- ordered Ge0.5Si0.5O2 (space group Cmmm), at 3 GPa: GGA-PBEsol (remark: without LO-TO splitting) maximum zone-center phonon frequency (no LO-TO splitting) 886 cm-1
- ScTaCl8 (space group P2): SevenNet-l3i5+D3(BJ) (machine-learned potential) V/N 26.6 Å^3/atom
- LaLuO3 (space group P3m1): GW (G0W0 from PBE) (remark: doubtful: the result may have an error that comes from the set-up or the analysis) computed band gap 4.32 eV; vs expt.: LaLuO3 (Pnma): optical gap 5.6 eV (at an unstated temperature, on a single crystal)
- CdSnO2 (space group P4/nmm), at 2 GPa: GLLB-SC electron effective mass m* 0.58 m0
- VNbSe4 (space group Cmmm): GGA-PBE V/N 22.5 Å^3/atom
- TiO2 (space group R32): GGA-PBE static εr 6.4; vs expt.: TiO2 (rutile, P42/mnm): static permittivity 100 (ceramic)
- MgAl2CGe (space group P3m1), at 1.5 GPa: BLYP V/N 16.3 Å^3/atom
- antiperovskite Mn3AlC, on the lattice of Mn3GaC: r2SCAN+rVV10 net spin moment 1.88 Bohr magnetons per atom; vs expt.: unstrained Mn3AlC (Pm-3m): saturation moment per atom 0.756 μB
- rocksalt TiC, +1% biaxial strain in the (111) plane: GGA-PBEsol (remark: without LO-TO splitting) maximum zone-center phonon frequency (no LO-TO splitting) 532 cm-1
- BAlSbAs (space group Pmc21), Pm order with 67% unlike pairs: DFT-LDA density of states within about 0.4 eV of the Fermi energy 0.106 states/eV per atom
- In2GaPAs2 (space group P-4m2), +1% biaxial strain in the (001) plane: GGA-PBEsol strain energy 1.328 meV atom⁻¹, direction-averaged in-plane stress σip (positive for tension) 0.859 GPa
- Ga2NP (space group Cm): GGA-PBEsol V/N 15.3 Å^3/atom
- MnCoP (space group Pnma), -1.5% biaxial strain in the (100) plane, other dimensions held: GGA-PBEsol net spin moment 0.94 Bohr magnetons per atom; vs expt.: unstrained MnCoP (Pnma): saturation moment per atom 1 μB (approximate)
- WS2, isolated sheet: r²SCAN lattice parameter along the a axis 3.181 angstrom, mean nearest-neighbour distance 2.409 angstrom, z_max − z_min of the atomic positions 3.118 angstrom
- GeScBiTe4 (space group Cmme): DFT-LDA (remark: doubtful: it includes the strain energy of another functional's geometry) formation energy -0.39 eV/atom
- AuAg7InSn (space group Pm), +1.6% uniaxial strain along [001]: r²SCAN V/N 19.0 Å^3/atom
- Sr2HfNbO6 (space group P4/mmm): RPBE density of states within about 0.2 eV of the Fermi energy 0.280 states/eV per atom
- K3TaO8 (space group I-42m), +1.6% biaxial strain in the (001) plane: SCAN electron effective mass m* 1.49 m0
- ordered Hf0.25Ti0.75N (space group C2/m): r²SCAN V/N 10.1 Å^3/atom
- Sn2Ge3SiN8 (space group Cm), -1.2% uniaxial strain along [001]: GGA-PBEsol (remark: doubtful) harmonic mean of the directional hole effective masses 0.834 m0
- ZrTiN2Br2 (space group Pmm2): DFT-LDA V/N 18.5 Å^3/atom
- rocksalt PbTe: GGA-PBEsol (remark: without LO-TO splitting) maximum zone-center phonon frequency (no LO-TO splitting) 44 cm-1; vs expt.: highest zone-centre phonon 31.7 cm⁻¹ (a transverse optical mode, at 300 K)
- Si2GeSn (space group P3m1), +1% uniaxial strain along [0001]: r²SCAN average Poisson strain -0.171 %
- Ta2MoCo9 (space group R-3m): GGA-PBEsol V/N 11.4 Å^3/atom
- In2AlP2As (space group P3m1), at 1.5 GPa: r²SCAN volumetric change -2.021 %
- corundum V2O3 (space group R-3c), +4.5% shear strain between [11-20] and [1-100]: GGA-PBEsol largest atomic spin magnetic moment 1.014 Bohr magnetons, strain energy 6.026 meV atom⁻¹, shear component of the stress tensor 4.502 GPa; vs expt.: unstrained V2O3 (R-3c): ordered moment 1.2 μB (for V)
- Y6ScGaN8 (space group C2/m), +1.5% uniaxial strain along [010]: PET-OMat-S+D3(BJ) (machine-learned potential) V/N 13.5 Å^3/atom
- rocksalt LiCl, at 1.5 GPa: revPBE+D3(BJ) electron effective mass m* 0.43 m0
- Ga2PI (space group P3m1): MS2 (remark: doubtful) density of states within about 0.4 eV of the Fermi energy 0.024 states/eV per atom
- GaAlAsSb (space group P3m1), -1.6% biaxial strain in the (0001) plane: GGA-PBE (remark: without LO-TO splitting) maximum zone-center phonon frequency (no LO-TO splitting) 325 cm-1
- rutile SnO2 (space group P42/mnm), +2% biaxial strain in the (110) plane, other dimensions held: GGA-PBEsol minimum optical phonon frequency ω_min at the Γ point (imaginary modes negative) 127.4 cm-1
- MnFeCo (space group I4mm): MEAM (force field) isotropic shear modulus μ (Hill approximation) 56.50 GPa, aggregate Young's modulus Y (VRH) 153.1 GPa, maximum zone-centre phonon frequency ω_max of the modelled cell 254.2 cm-1